Benchmark for Cs2MoOS3 (Pnma)

Volume
- calculated, r2SCAN+rVV10: 30.28 Å³/atom
- expt.: 30.89 Å³/atom (diffraction)